| crystal | space group | case | functional | remark | result | experiment |
|---|---|---|---|---|---|---|
| tetragonal HfTiGe2O8 | I-4 | - | PBEsol | doubtful | hole eff. mass (directional harmonic avg.) 3.567 m_e | - |
| rhombohedral ordered CdSe0.2Te0.8 | R3m | - | revTPSS | - | hole eff. mass (directional harmonic avg.) 0.180 m_e | - |
| Al2ScN3 | P3m1 | +1.5% uniaxial strain along [1-100] | vdW-DF2 | - | hole eff. mass (directional harmonic avg.) 2.228 m_e | - |
| Al4TeSeS2 | P3m1 | - | r²SCAN+D3(BJ) | - | hole eff. mass (directional harmonic avg.) 0.313 m_e; GH 19.09 GPa; isotropic Young's modulus in the Voigt–Reuss–Hill (VRH) scheme 47.48 GPa; elastic stiffness constant C11 102.3 GPa; elastic stiffness constant C12 27.42 GPa | - |
| tetragonal LuTlTe2 | I4/mcm | - | mBJ | - | hole eff. mass (directional harmonic avg.) 0.418 m_e | - |
| alpha-quartz silicon dioxide | P3221 | ε_biax = +1% in the (0001) plane | PBE | doubtful: the differences between the cells may be largely numerical noise or rounding | hole eff. mass (directional harmonic avg.) 3.175 m_e | - |
| tetragonal Cs2Sn2Cl3Br3 | P-4m2 | - | LDA | - | hole eff. mass (directional harmonic avg.) 0.053 m_e | - |
| InGa3S4 | P3m1 | - | PBE+D3 | - | hole eff. mass (directional harmonic avg.) 0.395 m_e | - |
| GaAlP2 | P3m1 | +1.5% uniaxial strain along [11-20], other dimensions held | PBE+D3 | - | hole eff. mass (directional harmonic avg.) 0.310 m_e; strain energy Es 2.173 meV per atom; uniaxial stress (+ tensile, − compressive) 2.213 GPa | - |
| anti-CdCl2-type cesium monoxide | - | ε_biax = -3.6% in the (0001) plane | WC | doubtful | hole eff. mass (directional harmonic avg.) 2.164 m_e | - |
| titania (anatase) | - | - | PBE | - | hole eff. mass (directional harmonic avg.) 1.478 m_e | hole mass 0.8 m_e (anatase) |
| rhombohedral SbAlSe2Te | R3m | - | PBE+D3(BJ) | doubtful: the gap is so narrow that the bands may be inverted | hole eff. mass (directional harmonic avg.) 0.228 m_e | - |
| InAl2N3 | P3m1 | - | mBJ | doubtful | hole eff. mass (directional harmonic avg.) 0.758 m_e | - |
| caesium bismuth bromide perovskite | - | +3% [1-100] uniaxial strain | PBE+D4 | - | hole eff. mass (directional harmonic avg.) 1.110 m_e | - |
| wurtzite indium(III) phosphide | P63mc | - | PBE | - | hole eff. mass (directional harmonic avg.) 0.127 m_e | InP (P63mc): hole mass 0.81 m_e (nanostructure, along c, magneto-photoluminescence up to 29 T) |
| Al3P2As | Imm2 | - | PBEsol | - | hole eff. mass (directional harmonic avg.) 0.351 m_e; GH 43.64 GPa; isotropic Young's modulus in the Voigt–Reuss–Hill (VRH) scheme 111.2 GPa; Poisson's ratio (Hill) 0.274; theoretical Vickers hardness (Hv, empirical model) 6.589 GPa | - |
| gamma-Si3N4 | Fd-3m | - | revTPSS | doubtful | hole eff. mass (directional harmonic avg.) 0.759 m_e | - |
| orthorhombic CdHgZnS3 | Imm2 | - | PBEsol | - | hole eff. mass (directional harmonic avg.) 0.198 m_e; GH 20.67 GPa; isotropic Young's modulus in the Voigt–Reuss–Hill (VRH) scheme 56.15 GPa; Poisson's ratio (Hill) 0.358; longitudinal wave velocity of the polycrystalline aggregate 4.051 km/s | - |
| Cd4S2SeTe | P3m1 | - | r²SCAN+rVV10 | - | hole eff. mass (directional harmonic avg.) 0.274 m_e | - |
| rhombohedral KInS2 | R-3m | ε_biax = +1.5% in the (0001) plane | PBEsol | - | hole eff. mass (directional harmonic avg.) 0.663 m_e; strain energy Es 3.270 meV per atom; half-trace of the in-plane stress tensor (compression negative) 1.500 GPa | - |
| orthorhombic InGaAl3P5 | Imm2 | - | PBEsol | - | hole eff. mass (directional harmonic avg.) 0.303 m_e | - |
| tetragonal ordered CsBr0.5I0.5 | P4/mmm | - | PBE | doubtful | hole eff. mass (directional harmonic avg.) 1.316 m_e | - |
| rhombohedral CsMnCl3 (cesium manganese trichloride) | R-3m | - | r²SCAN | not the ground state; doubtful | hole eff. mass (directional harmonic avg.) 1.462 m_e | - |
| rhombohedral Sc3AlO6 | R-3 | - | PBEsol | doubtful | hole eff. mass (directional harmonic avg.) 2.635 m_e | - |
| NaHZnSiO4 | P212121 | +0.75% biaxial strain in the (100) plane | PBE+D3(BJ) | doubtful | hole eff. mass (directional harmonic avg.) 2.123 m_e | - |
| monoclinic InGa2Al3N6 | Cm | +1% axial strain along [001] at fixed cross-section | PBEsol | - | hole eff. mass (directional harmonic avg.) 0.676 m_e; strain energy Es 1.193 meV per atom; uniaxial stress (+ tensile, − compressive) 3.502 GPa | - |
| cubic CaTiO3 (calcium titanium oxide) | Pm-3m | with the lattice vectors of PbTiO3 | revPBE | - | hole eff. mass (directional harmonic avg.) 1.272 m_e | - |
| trigonal Cd2ZnCl6 | P-3m1 | +4.5% axial strain along [11-20] at fixed cross-section | PBE+D4 | doubtful | hole eff. mass (directional harmonic avg.) 1.855 m_e | - |
| ScAlO3 | R3c | - | optB88-vdW | - | hole eff. mass (directional harmonic avg.) 1.121 m_e | - |
| orthorhombic YGa2N3 | Immm | - | PBEsol | doubtful | hole eff. mass (directional harmonic avg.) 0.622 m_e | - |
| hexagonal La2O2S | P-3m1 | +2.4% biaxial strain in the (10-10) plane, other dimensions held | PBEsol | - | hole eff. mass (directional harmonic avg.) 1.402 m_e; strain energy Es 15.27 meV per atom; half-trace of the in-plane stress tensor (compression negative) 5.214 GPa | - |
| quartz-type gallium orthophosphate | - | ε_biax = +1.5% in the (0001) plane | PBEsol | doubtful: the differences between the cells may be largely numerical noise or rounding | hole eff. mass (directional harmonic avg.) 5.411 m_e | - |